compound & symmetry & case & method & result & observed \\
\hline
Zr4AlN2 & Cmcm & - & DFT (r2SCAN) & Wulff shape elongation 1.07; degree of flatness of the equilibrium particle shape 1.02; largest {hkl} Wulff area fraction 34 %; weighted surface energy γ̄ (Wulff shape) 1.89 J/m²; E_f of a 5 nm nanoparticle -1.048 eV atom⁻¹; sphericity of the equilibrium crystal shape 0.94 & - \\
Bi12TeO20 & I23 & - & DFT-PBEsol & formation enthalpy -1.20 eV atom⁻¹ & - \\
In3PS3 & Pmn21 & - & r²SCAN+rVV10 & computed band gap E_g 1.16 eV & - \\
Yb6Nb13C18 & R-3 & - & DFT (r2SCAN) & bulk elastic modulus 232 GPa & - \\
Rb2HfF6 & P-3m1 & - & DFT (r2SCAN) & mass density 4.99 g/cm³; decomposition energy (negative if stable) -21 meV per atom; E_coh 5.16 eV atom⁻¹ & - \\
(111)-oriented Co2HfGe surface & Fm-3m & - & DFT (r2SCAN) & E_surf 2.38 J/m² & - \\
YAu2 & I4/mmm & - & r²SCAN+rVV10 & formation enthalpy -0.91 eV atom⁻¹ & formation enthalpy = -253.8 kJ/mol, or -0.8768 eV/atom (high-temperature direct synthesis calorimetry) \\
αII-VO(PO4) & - & - & hybrid DFT (HSE06) & computed band gap E_g 3.63 eV & - \\
Zr2TaGa & Fm-3m & - & DFT (r2SCAN) & formation enthalpy -0.12 eV atom⁻¹ & - \\
(100)-oriented OsAsP surface & Pmn2_1 & - & DFT (r2SCAN) & E_surf 1.88 J/m² & - \\
CdSnO2(OH)2 & Cm & - & DFT (r2SCAN) & volume per atom 11.2 Å³ per atom & - \\
TiTaN3 & C2/m & - & r²SCAN+rVV10 & net magnetization 0.00 μB/atom & - \\
Sr3Ir8Ge7Si & Amm2 & - & DFT (r2SCAN) & formation enthalpy -0.61 eV atom⁻¹ & - \\
Li4CdGe2TeSe6 & C2 & - & derived from HSE06, and from the study of doping limits (r²SCAN, against HSE06's band edges) & separation of the n-type and p-type Fermi-level pinning energies 0.68 eV & - \\
CaSnS2 & R-3m & - & HSE06+D3 & computed band gap E_g 1.73 eV & - \\
Ti10SiSb5 & I422 & - & DFT (r2SCAN) & mass density 6.45 g/cm³; decomposition energy (negative if stable) 22 meV per atom; E_coh 4.62 eV atom⁻¹; density of states at the Fermi level 0.92 per eV per atom & - \\
Ni20GaGe2B6 & Fm-3m & interstitial N & DFT (r2SCAN) & binding energy (BE) of one additional N atom -1.74 eV; change in cell volume induced by one extra nitrogen atom 8.4 Å^3; change in total cell magnetisation on addition of one nitrogen atom 0.00 μ_B & - \\
LiNbO3-type ZnGeO3 & R3c & - & hybrid DFT (HSE06) & computed smallest direct band-gap energy E_g,dir 3.68 eV; computed band gap in the presence of spin-orbit coupling 3.68 eV & - \\
V2Mo2O11 & R-3m & - & r²SCAN+rVV10 & modulus of elasticity in shear 32 GPa; elastic modulus 82 GPa & - \\
Cs4SnSe4 & P-43n & (210) surface & r²SCAN+rVV10 & E_surf 0.30 J/m² & - \\
AgCu2SbS4 & I-4 & - & hybrid DFT (HSE06) & net magnetization 0.00 μB/atom & - \\
LiMgPdSn-type MnFeCoSi & - & - & DFT (r2SCAN) & modulus of elasticity in shear 133 GPa; elastic modulus 335 GPa & - \\
La2AlMoO6 & P2_1/c & - & r²SCAN+U & computed smallest direct band-gap energy E_g,dir 3.10 eV & - \\
Sr2AlSi & R3m & - & r²SCAN+rVV10 & net magnetization 0.16 μB/atom & - \\
Li3Cu(C6H4O3N)4·4H2O & P1 & - & r²SCAN+D4 & modulus of elasticity in shear 9 GPa; elastic modulus 23 GPa & - \\
NaCaReO5 & P4/nmm & - & DFT (r2SCAN) & bulk elastic modulus 52 GPa & - \\
K2SnSe2S & C2/m & - & r²SCAN+rVV10 & formation enthalpy -1.06 eV atom⁻¹ & - \\
BaTe4 & P21/c & - & DFT (r2SCAN) & mass density 5.80 g/cm³; decomposition energy (negative if stable) 24 meV per atom; E_coh 3.06 eV atom⁻¹ & - \\
MnFeAs & F-43m & - & DFT (r2SCAN) & maximum local magnetic moment 3.52 μ_B; J_s 0.52 T; absolute value of the spin polarization at E_F 99 % & MnFeAs (Cu2Sb type, P4/nmm): ordered moment = 3.6 μB (for Mn, M(II) site, mainly Mn) \\
Sr2Pb5Cu2S8 & Cccm & - & DFT (r2SCAN) & formation enthalpy -0.97 eV atom⁻¹ & - \\
YScNi2 & Amm2 & - & DFT (r2SCAN) & net magnetization 0.00 μB/atom & - \\
KGe3P3 & C2/m & - & r²SCAN+rVV10 & mass density 3.53 g/cm³; decomposition energy (negative if stable) 51 meV per atom; E_coh 3.60 eV atom⁻¹ & - \\